With N12, we obtain for AlAgZr in P-62m, hexagonal a V/N of 18.5 Å3/atom.
Calculations on BeSc2SiN4 in I-42m with MS1 yield a V/N of 11.5 Å3/atom.
With r2SCAN meta-GGA, we obtain for Zn4KP3 in R-3m, rhombohedral a V/N of 19.9 Å3/atom. In experiments on it, the volume is 20.19 Å³/atom (200 K, diffraction).
Calculations on Pt2Nb3 in P63/mmc, hexagonal with MS0 yield a V/N of 19.0 Å3/atom.
Calculations on GaSrBa2O in P4/mmm, tetragonal with BLYP yield a V/N of 32.5 Å3/atom.
With optPBE-vdW, we obtain for Ag3BiO4 in P-43m a V/N of 18.0 Å3/atom.
With rigid-ion Morse (force field), we obtain for barium tetragermanate in P321, trigonal (+1.6% biaxial strain in the (11-20) plane) a V/N of 14.3 Å3/atom. Measurements on unstrained BaGe4O9 (P3) find a volume of 13.17 Å³/atom (diffraction).
With PET-OMAD-S (machine-learned potential), we obtain for Zn5Cd3S4Se4 in P3m1, trigonal (at 6 GPa) a V/N of 21.0 Å3/atom.
Calculations on HfNi2Al5 in I4/mmm with r2SCAN meta-GGA yield a V/N of 14.3 Å3/atom.
With r2SCAN meta-GGA, we obtain for tungsten digermanide in I4/mmm, tetragonal a V/N of 15.1 Å3/atom.
Calculations on V6ON5 in I4/mmm, tetragonal with r2SCAN meta-GGA yield a V/N of 10.0 Å3/atom.
Calculations on Al2GaP3 in Cc, monoclinic with GGA-PBEsol yield a V/N of 20.4 Å3/atom.
Calculations on NiMn2PdPt2Co2 in C2/m, monoclinic with r2SCAN+rVV10 yield a V/N of 13.4 Å3/atom.
Calculations on YTi2N3 in I4/mmm with GGA-PBEsol yield a V/N of 11.0 Å3/atom.
Calculations on lanthanum manganite in R-3, rhombohedral with GGA-PBEsol (remark: not the ground state) yield a V/N of 11.6 Å3/atom. Experimentally, LaMnO3 (Pnma) has a volume of 12.24 Å³/atom (diffraction).
Calculations on Zn6S3SeTe2 in Cm, monoclinic with GGA-PBEsol yield a V/N of 22.5 Å3/atom.
With GGA-PBEsol, we obtain for IrGe in Pnma a V/N of 15.4 Å3/atom. When IrGe (Pnma) is measured, the volume is 15.37 Å³/atom (diffraction).
Calculations on SnLa2Br2 in R-3m, rhombohedral (-1% biaxial strain in the (0001) plane) with HSE06+D3 yield a V/N of 35.9 Å3/atom.
With HSE06 hybrid DFT, we obtain for α-nickel molybdate in C2/m, monoclinic (+1.6% biaxial strain in the (100) plane) a V/N of 12.4 Å3/atom.
With GGA-PBEsol, we obtain for AgCu4Ir in P3m1, trigonal (+1% uniaxial strain along [11-20]) a V/N of 12.9 Å3/atom.
With GGA-PBEsol, we obtain for Ge3Si2C in P3m1 a V/N of 17.9 Å3/atom.
Calculations on EuMg5 in C2/m with HSE06 hybrid DFT yield a V/N of 26.6 Å3/atom. In the lab, EuMg5 (P63/mmc) shows a volume of 28.07 Å³/atom (diffraction).
With GGA-PBEsol, we obtain for CuAgNi6 in C2/m, monoclinic a V/N of 11.3 Å3/atom.
With DFT-LDA, we obtain for KLi2IrH6 in P-3m1 a V/N of 12.5 Å3/atom.
With GGA-PBEsol, we obtain for W6TaHf2 in C2/m, monoclinic a V/N of 16.7 Å3/atom.
Calculations on SnZn2SiAs4 in I-42m, tetragonal with r2SCAN meta-GGA yield a V/N of 23.2 Å3/atom.
Calculations on PbPdI6 in R-3m, rhombohedral with r2SCAN-L yield a V/N of 43.0 Å3/atom.
Calculations on SnAgAu2 in R3m, rhombohedral with HSE06 hybrid DFT yield a V/N of 21.4 Å3/atom.
Calculations on Hg6Cd4TeS3Se6 in Pm, monoclinic with MACE-MPA-0 (machine-learned potential) yield a V/N of 30.1 Å3/atom.
With EAM (force field), we obtain for Fe3Pt2 in P-3m1 a V/N of 13.7 Å3/atom.
Calculations on BeHg4Se3S2 in Imm2 (at 4 GPa) with r2SCAN meta-GGA yield a V/N of 23.9 Å3/atom.
Calculations on Ca2ZnSeO6 in R-3 with HSE06 hybrid DFT yield a V/N of 11.0 Å3/atom.